Simulation summary

When MgZn4Se3Te2 (space group Cm, No. 8) (+1% (001) biaxial strain) is calculated with DFT-PBEsol (remark: without LO-TO splitting), the ω_max(Γ) is 286 1/cm.
When Fe2Pd4CuPt (space group Cmmm, No. 65) (under 16 GPa pressure) is calculated with PBEsol+DMFT, the calculated band gap Eg is 0.00 eV.
When CaPd2 (space group Imma, No. 74) is calculated with hybrid DFT (HSE06), the electronic density of states near the Fermi level (within about 0.2 eV) is 0.373 states/eV per atom.
When RhPdO2 delafossite is calculated with DFT (r2SCAN), the room-temperature resistivity is 13.6 micro-ohm cm. In experiments on it, the resistivity is 10 μΩ cm (in the basal plane, 300 K, ion-beam-patterned bar).
We ran MACE-MPA-0 (machine-learned potential) on BaPdSnSi2 (space group I4mm) (+1.5% shear strain between [001] and [110]) (remark: without LO-TO splitting) and found that its ω_max(Γ) is 260 1/cm.
We ran BEEF-vdW on CdGeTeO6 (space group P312) and found that its conduction-band effective mass is 0.25 m0.
When Mg5Ti3 (space group I4/mmm, No. 139) is calculated with hybrid DFT (HSE06), the calculated band gap Eg is 0.00 eV.
When Mg2ZnCd3Se3Te3 (space group Cm, No. 8) is calculated with hybrid DFT (HSE06), the calculated direct band gap is 1.516 eV.
We ran DFT (r2SCAN) on W2MoGeC4 (space group P3m1) (on the lattice of W2MoSiC4) and found that its electronic density of states near the Fermi level (within about 0.2 eV) is 0.457 states/eV per atom.
When Pt3Se4Te2 (space group P3m1, No. 156) is calculated with rVV10, the mean atomic volume is 23.2 Å³/atom.
We ran HISS on ZnIn2Se4 (space group P-42m) (+2% biaxial strain in the (001) plane, other dimensions held) and found that its softest optical mode frequency at q = 0 (negative if unstable) is 61.95 1/cm.
When CaCuO2 (space group P4/mmm) (-0.8% biaxial strain in the (110) plane) is calculated with hybrid DFT (HSE06), the calculated band gap Eg is 0.00 eV. When unstrained CaCuO2 (P4/mmm) is measured, the band gap is 1.5 eV.
When Na2Li2CaP2 (space group R-3m, No. 166) is calculated with r2SCAN+D3(BJ)-ATM, the heat of formation is -0.85 eV per atom.
We ran optB86b-vdW on CsKBi2O4 (space group C2) and found that its calculated band gap Eg is 2.19 eV.
When Ga7As6P (space group I-4m2, No. 119) is calculated with PET-MAD-S 1.6+D3(BJ) (machine-learned potential), the mean atomic volume is 22.1 Å³/atom.
When PbZnHg2S4 (space group I-42m, No. 121) is calculated with DFT (r2SCAN), the heat of formation is -0.45 eV per atom.
When ZnGdPtGe2 (space group I-4m2) is calculated with AM05+U, the magnetic moment per atom is 1.42 μ_B/atom.
When NaLi3Cl3Br (space group Pm-3m) is calculated with HSE06+BSE, the binding energy E_bind of the lowest momentum-direct exciton is 0.748 eV, the lowest optically allowed excitonic transition energy is 6.197 eV and the n(589 nm) with excitonic effects is 1.881.
We ran hybrid DFT (HSE06) on Au3Rh (space group Pm-3m, No. 221) and found that its heat of formation is 0.20 eV per atom.
We ran PET-OMat-S+D3(BJ) (machine-learned potential) on HfTiO4 (space group I4_1md, No. 109) (uniaxial strain ε = +2.4% along [001]) (remark: without LO-TO splitting) and found that its ω_max(Γ) is 797 1/cm.
We ran r2SCAN+D3(BJ) on B2PAs (space group P-4m2, No. 115) (under 8 GPa pressure) and found that its calculated direct band gap is 1.430 eV.
When Na4H2O2BrCl (space group Pm, No. 6) is calculated with DFT (LDA), the mixing enthalpy with respect to P21/m Na2HOBr and P21/m Na2HOCl is 3.286 meV per atom.
When In3Ga2P2Sb3 (space group R3m, No. 160) is calculated with HISS, the mean atomic volume is 28.4 Å³/atom.
We ran hybrid DFT (HSE06) on Pd3Al (space group I4/mmm, No. 139) and found that its calculated band gap Eg is 0.00 eV.